Simulation summary

According to HSE06@PBE, CsYHgSe3 [Cmcm] (+2% biaxial strain in the (001) plane) has a calculated band gap of 2.27 eV. In experiments on unstrained CsYHgSe3 (Cmcm), the band gap is 2.54 eV (single crystal, (001) face, single-crystal optical absorption).